We ran r2SCAN on a silver-for-mercury substitution in MgHgSe2 (No. 11) (site fraction 1/8) and found that its ΔE_sub is 0.74 eV. We ran PET-MAD-S 1.6 (machine-learned potential) on Ir5InAl4 (P4/mmm) and found that its atomic volume is 14.2 Å^3/atom. We ran PET-MAD-S 1.6+D3(BJ) (machine-learned potential) on a neutral missing potassium atom (6-fold site) in K2AuAsS4 (No. 11) (relative to the pure elements, supercell of 32 atoms) and found that its formation energy is 3.83 eV. When the Au7Ag5 (010) surface (No. 12) (4.3 Å thick film) is calculated with HSE06, the density of states within about 0.2 eV of the Fermi energy is 0.236 states/eV per atom. Experiment gives GdPdSn (Pnma) a volume of 22.08 Å³/atom (diffraction). When GdPdSn (No. 189) is calculated with PET-OMat-S (machine-learned potential), the atomic volume is 22.6 Å^3/atom. We ran PBEsol on the RbMnVCl6 (11-20) surface (No. 149) (6.3 Å thick film) and found that its total magnetic moment per atom is 0.78 Bohr magnetons per atom. When the TiPd2Au4 (100) surface (No. 12) (9.0 Å thick film) is calculated with BLYP, the density of states within about 0.2 eV of the Fermi energy is 0.621 states/eV per atom. We ran revTPSS on Mo2W3Al (No. 8) (remark: doubtful: it includes the strain energy of another functional's geometry) and found that its energy relative to the composition-weighted average of Mo5Al and W5Al in their C2/m forms is -9.429 meV atom⁻¹. When a (100)-oriented slab of SrAu2Al2 (roughly 9 angstroms thick, using the ordered phase's crystallographic axes, outermost aluminum atoms replaced by gallium) is calculated with HSE06, the calculated electronic band gap is 0.00 eV. When Zn substituting for Se (site 2 of 2) in γ-InSe (R3m) (1 in 14) is calculated with LDA, the calculated E_LUMO − E_HOMO is 0.000 eV. We ran r2SCAN+rVV10 on Au2N4TeSe (P1) and found that its calculated electronic band gap is 1.19 eV. We ran r2SCAN+rVV10 on a silver-for-gold substitution (site 3 of 3) in Ca2Au4Zn3Ga (No. 21) (site fraction 1/12) and found that its ΔE_sub is 0.97 eV.